As measured, Si3N4 (P31c) has a formation enthalpy of -1.227 eV/atom (powder, 298.15 K, fluorine combustion calorimetry). DFT-r2SCAN predicts that alpha-silicon nitride has an E_form of -1.28 eV atom⁻¹.
r2SCAN+rVV10 predicts that Cu2HgSnSe2S2 [C2] has an E_form of -0.35 eV atom⁻¹.
r2SCAN+rVV10 gives yttrium silver telluride (YAgTe2) [P-421m] an E_form of -1.08 eV atom⁻¹.
DFT-HSE06 predicts that lithium tantalum oxide (Li3Ta7O19) [P63/m] has an E_form of -2.81 eV atom⁻¹.
r2SCAN+rVV10 predicts that SnHgAg2Te2Se2 [P1] has an E_form of -0.20 eV atom⁻¹.
r2SCAN+rVV10 predicts that strontium cobalt niobium oxide (Sr4CoNbO8) [Cmmm] has an E_form of -2.92 eV atom⁻¹.
DFT-r2SCAN predicts that Sr2CuVO3S [P4/nmm] has an E_form of -2.36 eV atom⁻¹.
DFT-r2SCAN gives intermetallic Cu6Al5 [Cm] an E_form of -0.20 eV atom⁻¹.
DFT-r2SCAN gives intermetallic LiMn2Al8 [Pbam] an E_form of -0.10 eV atom⁻¹.
DFT-r2SCAN gives barium manganese oxide (BaMn2O4) [Pbcm] an E_form of -2.37 eV atom⁻¹.
r2SCAN+rVV10 gives ordered HgTe0.8S0.2 [R3m] an E_form of -0.14 eV atom⁻¹.
DFT-PBEsol gives CoNi3Si4 [Pm] an E_form of -0.61 eV atom⁻¹.
r2SCAN+rVV10 gives Y3N2 [R-3m] an E_form of -1.60 eV atom⁻¹.
r2SCANh gives TlSe-type thallium indium ditelluride an E_form of -0.53 eV atom⁻¹.
r2SCAN+rVV10 predicts that HfIn7Ag8Te8Se8 [C2] has an E_form of -0.40 eV atom⁻¹.
DFT-r2SCAN predicts that Be2PN3 [Cmc21] has an E_form of -1.17 eV atom⁻¹.
r2SCAN+rVV10 predicts that CdHg2TeSe2 [Imm2] has an E_form of -0.34 eV atom⁻¹.
DFT-r2SCAN gives rhodium telluride (Rh15Te16) [P2/m] an E_form of -0.36 eV atom⁻¹.
DFT-r2SCAN predicts that LaSbO [P21/m] has an E_form of -2.47 eV atom⁻¹.
DFT-r2SCAN predicts that Nd3IrSi2 [Pnma] has an E_form of -0.85 eV atom⁻¹.
DFT-r2SCAN predicts that NdSbSe [Pnma] has an E_form of -1.63 eV atom⁻¹.
Experimentally, CdTe (zincblende, F-43m) has a formation enthalpy of -100.8 kJ/mol (300 K). HSE06+D3 predicts that cinnabar-type cadmium telluride has an E_form of -0.41 eV atom⁻¹.
DFT-r2SCAN predicts that nickel zinc antimonide (Ni2ZnSb) [Fm-3m] has an E_form of -0.08 eV atom⁻¹.
DFT-r2SCAN predicts that barium cobalt oxide (Ba5Co5O14) [P-3m1] has an E_form of -2.07 eV atom⁻¹.